{"formula": "Ge2S3Se", "sg": "Cm", "xc": "r2SCAN+D3(BJ)", "cell volume per atom [Å^3/atom]": 27}
{"formula": "tetragonal Al2GaP3", "sg": "I-4m2", "case": "at 1 GPa", "xc": "hybrid DFT (HSE06)", "calculated E_g [eV]": 2.3}
{"formula": "tetragonal NiMgP", "sg": "P4/nmm", "xc": "DFT (LDA)", "average DOS within approximately ±0.2 eV of the Fermi level [states/eV per atom]": 0.508}
{"formula": "alpha-platinum dioxide", "sg": "P63mc", "case": "+2% isotropic strain within the (0001) plane", "xc": "HSE06+D3(BJ)", "calculated E_g [eV]": 2.7, "experimental value": "PtO2 (P-3m1): band gap 1.3 eV (film, optical)"}
{"formula": "CeMg2Si2-type Pd2BaAs2", "xc": "hybrid DFT (HSE06)", "remark": "without LO-TO splitting", "highest optical phonon frequency at Γ [cm⁻¹]": 230}
{"formula": "HfTiCu", "sg": "I4mm", "case": "+3% uniaxial strain along [100]", "xc": "WC", "average DOS within approximately ±0.2 eV of the Fermi level [states/eV per atom]": 0.634, "average Fermi velocity [10⁵ m/s]": 3.264, "E_strain [meV per atom]": 6.183, "uniaxial stress (+ tensile, − compressive) [GPa]": 4.074}
{"formula": "L12 Rh3Ta", "sg": "Pm-3m", "xc": "BLYP", "average DOS within approximately ±0.2 eV of the Fermi level [states/eV per atom]": 0.630, "average Fermi velocity [10⁵ m/s]": 4.819}
{"formula": "Pd3Au", "sg": "I4/mmm", "case": "-2.25% biaxial strain in the (100) plane", "xc": "DFT (PBEsol)", "lowest ω_opt(Γ) (< 0 if imaginary) [cm⁻¹]": 136.2}
{"formula": "rhombohedral ZnHgSeTe", "sg": "R3m", "xc": "DFT (r2SCAN)", "remark": "doubtful: the gap is so narrow that the bands may be crossed or inverted", "calculated minimum direct band gap [eV]": 0.137}
{"formula": "Hf2ZrVN4", "sg": "P4mm", "xc": "PET-OMat-S (machine-learned potential)", "remark": "not the ground state", "B_0 [GPa]": 241}
{"formula": "InGaAl2N4", "sg": "Amm2", "xc": "DFT (PBEsol)", "calculated minimum direct band gap [eV]": 1.632}
{"formula": "rhombohedral In2Sc2C", "sg": "R-3m", "xc": "MACE-MPA-0 (machine-learned potential)", "lowest ω_opt(Γ) (< 0 if imaginary) [cm⁻¹]": 29.56}
{"formula": "hexagonal PdBaO3", "sg": "P63mc", "xc": "OFR2", "remark": "doubtful", "direction-averaged hole mass m_h (harmonic mean) [m_0]": 3.128}
{"formula": "tetragonal Ti2As3S", "sg": "P4mm", "xc": "MACE-MPA-0 (machine-learned potential)", "Hill-averaged shear modulus G_H [GPa]": 56.00, "isotropic Young's modulus in the Voigt–Reuss–Hill (VRH) scheme [GPa]": 143.9, "single-crystal elastic constant C11 [GPa]": 166.9, "single-crystal elastic constant C12 [GPa]": 84.30, "single-crystal elastic constant C13 [GPa]": 71.16, "single-crystal elastic constant C33 [GPa]": 218.7}
{"formula": "orthorhombic SnCu2SeTe2", "sg": "Cmc21", "case": "with the lattice vectors of Cu2GeSeTe2", "xc": "DFT (LDA)", "average DOS within approximately ±0.4 eV of the Fermi level [states/eV per atom]": 0.269}
{"formula": "tetragonal RuMoTaW", "sg": "P4mm", "xc": "DFT (PBEsol)", "remark": "without LO-TO splitting", "highest optical phonon frequency at Γ [cm⁻¹]": 249}